quartz-type germania
functional: DFT-PBEsol
remark: doubtful
directionally averaged hole effective mass (harmonic mean): 5.213 m_e

VPt₃ in P6₃/mmc, no. 194, spins alternating (0001) planes
functional: DFT-PBEsol
total magnetic moment per atom: 0.00 μ_B/atom
experimental value: VPt3 (Pm-3m): saturation moment per atom 0.025 μB (4.2 K, high-field magnetization to 150 kOe)

MnTiMoCo in P4mm
functional: RPA@PBEsol
remark: doubtful: it includes the strain energy of another functional's geometry
formation enthalpy: -0.09 eV per atom

Fe3Ni in P2/m
functional: MS1
D(E) averaged from about 0.2 eV below to about 0.2 eV above EF: 0.648 states/eV per atom
⟨vF⟩: 3.851 10⁵ m/s
near-EF spin polarization: -50.06 %
largest local magnetic moment (spin contribution): 2.625 Bohr magnetons

C₄H₉PO₄S in Pc, no. 7
functional: r²SCAN+D3(BJ)
effective mass of electrons: 3.05 m_e

Co2PtNi3 in P3m1, -1.2% biaxial strain in the (0001) plane
functional: TASK
total magnetic moment per atom: 1.05 μ_B/atom

CsNa₂PSe₄ in I4̄2m, no. 121
functional: DFT-PBEsol
theoretical density: 3.595 g/cm^3
mean nearest-neighbour (NN) spacing: 2.567 angstrom
a: 7.439 angstrom
lattice parameter c: 8.776 angstrom
avg. NN distance at the P site (4 neighbors): 2.217 angstrom

NiAuSn₈ in C222, no. 21, -1% biaxial strain in the (001) plane
functional: DFT-r2SCAN
largest Sn–ligand distance in the first coordination shell: 3.267 angstrom
strain perpendicular to the (001) plane: 0.522 %

Sr3PbH2 in Cmcm
functional: WC
volume: 26.5 Å3/atom

MgZnHg2SeTe3 in Amm2
functional: PET-OMat-S (machine-learned potential)
polycrystalline transverse sound velocity: 1.589 km s⁻¹
elastic-constant Debye temperature TD: 166.0 K

InGa₃Al₄N₂As₆ in Cm, no. 8, on the lattice of InGa3Al4N2P6
functional: DFT-PBEsol
D(E) averaged from about 0.4 eV below to about 0.4 eV above EF: 0.082 states/eV per atom

LiAg₂SbCl₆ in R3, no. 146
functional: PET-MAD-S 1.6 (machine-learned potential)
Voigt–Reuss–Hill shear modulus: 7.33 GPa
E_VRH: 20.33 GPa
elastic stiffness constant C11: 40.50 GPa
elastic stiffness constant C12: 25.65 GPa
elastic stiffness constant C13: 25.48 GPa
elastic stiffness constant C33: 35.64 GPa

nickel(II) oxide in Fm3̄m, no. 225
functional: rev-vdW-DF2
near-EF spin polarization: -17.23 %
Voigt–Reuss–Hill shear modulus: 50.57 GPa
E_VRH: 137.9 GPa
ν_VRH: 0.364
experimental value: shear modulus 90.8 GPa (at 298 K, from the elastic constants), Young's modulus 231.9 GPa (single crystal, 298 K), Poisson's ratio 0.28 (single crystal, 298 K)

MgBeHg4S6 in Cm
functional: DFT-r2SCAN
directionally averaged hole effective mass (harmonic mean): 0.392 m_e

Hg₂Cd₆S₇Se in P3m1, no. 156
functional: Stillinger-Weber (force field)
volume: 25.3 Å3/atom

Nb₆PdPt in Pm3̄, no. 200
functional: DFT-HSE06
formation enthalpy: -0.37 eV per atom

Ba₃ZrTi₂O₉ in Pmm2, no. 25, at 1.5 GPa
functional: DFT-HSE06
computed E_gap: 3.59 eV

TlCdCrBr₆ in P312, no. 149
functional: DFT-r2SCAN
total magnetic moment per atom: 0.33 μ_B/atom

Ti₂Co₅NiAl₄ in I4/mmm, no. 139
functional: rev-vdW-DF2
remark: doubtful: it includes the strain energy of another functional's geometry
formation enthalpy: -0.58 eV per atom

Sr₂Li₂TiSe₅ in C2/m, no. 12
functional: SevenNet-l3i5 (machine-learned potential)
Voigt–Reuss–Hill shear modulus: 17.90 GPa
E_VRH: 46.14 GPa
ν_VRH: 0.289
polycrystalline P-wave velocity: 3.739 km s⁻¹
polycrystalline transverse sound velocity: 2.038 km s⁻¹
elastic-constant Debye temperature TD: 233.5 K

MoWIr₄Al₂ in P4/mmm, no. 123, on the lattice of MoWIr4Ga2
functional: DFT-PBEsol
D(E) averaged from about 0.2 eV below to about 0.2 eV above EF: 0.328 states/eV per atom

C₁₄H₁₆Cl₂N₂O₆ in P1̄, no. 2, at 1.5 GPa
functional: HSE06+D3
computed minimum direct energy gap: 2.513 eV

Cd₆Zn₂Se₅Te₃ in P3m1, no. 156
functional: DFT-r2SCAN
effective mass of electrons: 0.10 m_e

MnNi6Sn in P4/mmm
functional: DFT-PBEsol
formation enthalpy: -0.14 eV per atom

Mg₂SnZnO₄ in P2/m, no. 10, at 8 GPa
functional: DFT-PBEsol
remark: doubtful
directionally averaged hole effective mass (harmonic mean): 0.960 m_e

C₁₈H₁₂N₆NiS₄ in P1̄, no. 2
functional: HSE06+D3(BJ)
computed minimum direct energy gap: 2.117 eV

Mn4OsGe in Cmmm
functional: DFT-HSE06
total magnetic moment per atom: 2.88 μ_B/atom

C₁₆H₈N₂ in P1̄, no. 2, at 3 GPa
functional: EV93
directionally averaged hole effective mass (harmonic mean): 2.267 m_e

MgLa2CrO6 in R-3
functional: DFT-r2SCAN
volume: 11.7 Å3/atom

NaAcPb₂S₄ in F222, no. 22
functional: DFT-HSE06
computed E_gap: 1.70 eV

chromium diarsenide in Pnn2, no. 34
functional: N12
remark: doubtful: so small a gap may close between the k-points
computed E_gap: 0.06 eV

ordered In₀.₇₅Ga₀.₂₅P in Amm2, no. 38, +2.25% biaxial strain in the (001) plane
functional: HSE06@PBE
computed E_gap: 1.05 eV
experimental value: In0.75Ga0.25P (P63mc): band gap 1.6 eV (nanostructure, 10 K, photoluminescence assigned to band-to-band emission)